Computed values

compound & space group & method & volume [Å³ per atom] & measured \\
\hline
Na2MnTi2Se6 & C2/m & r²SCAN & 23.1 & - \\
NiGeTe & P2_1/c & r²SCAN & 19.1 & - \\
Ga2AuPtSr & P4/nmm & r²SCAN & 20.6 & - \\
Al2Cu3Se6 & I-42d & r²SCAN & 22.2 & - \\
OsAgNaCl6 & P-31c & r²SCAN & 23.7 & - \\
nissonite (Cu2Mg2(PO4)2(OH)2·5H2O) & - & r2SCAN+U+rVV10 & 8.7 & volume = 8.86 Å³/atom (diffraction) \\
C9H12N4S2 & Fdd2 & r2SCAN+rVV10 & 9.7 & - \\
Ga4CuBa3 & Pmmn & r²SCAN & 29.0 & - \\
Al2GaSc & P4/mmm & r²SCAN & 16.8 & - \\
Fe2CsBr8 & C2/m & r2SCAN+U+rVV10 & 35.3 & - \\
AuRb3Ge4 & Pmmn & r²SCAN & 33.3 & volume = 32.68 Å³/atom (diffraction) \\
PtRh2Nb3 & P4/mmm & r²SCAN & 15.8 & - \\
HfPo2 & P-3m1 & r2SCAN+rVV10 & 33.1 & - \\
RhCaAs2 & I4/mmm & r²SCAN & 20.1 & - \\
Ga2CuLu & Cmcm & r²SCAN & 16.8 & - \\
Rh6Mg5La & Cmmm & r²SCAN & 16.0 & - \\
Ga3CuCo2 & P4/mmm & r²SCAN & 12.2 & - \\
Bi10Ba8O27 & R-3 & r²SCAN & 16.7 & - \\
EuBS3O12 & C2/c & r²SCAN & 12.8 & volume = 12.65 Å³/atom (300 K, diffraction) \\
AgSr2Si & P2_1/m & r²SCAN & 30.2 & - \\
RhYF7 & P2_1/c & r²SCAN & 13.9 & - \\
Zn3Cu2Ta & P4/mmm & r²SCAN & 13.5 & - \\
PtNiP & P2_1/m & r²SCAN & 13.1 & - \\
Tl5Pu4Li & P4/mmm & r²SCAN & 25.9 & - \\